Computed values

(212)-oriented NaIn2Ga surface [P4/mmm, No. 123] / PBEsol / surface formation energy 0.41 J m⁻²
garnet-type La3Lu2Ga3O12 / r2SCAN with independent particles and HSE06's gap / Abbe number 45.7
orthorhombic Sc2Mo3O12 / HSE06 / high-frequency dielectric constant ε∞ 2.95 / lowest zone-center optical phonon frequency 43 cm^-1 / highest zone-centre vibrational frequency including the LO shift 1034 cm^-1
CuGeO3 [R-3] / r2SCAN+U / cell volume per atom 17.1 Å³/atom; vs experimental value: CuGeO3 (Pmma): volume 11.98 Å³/atom (diffraction)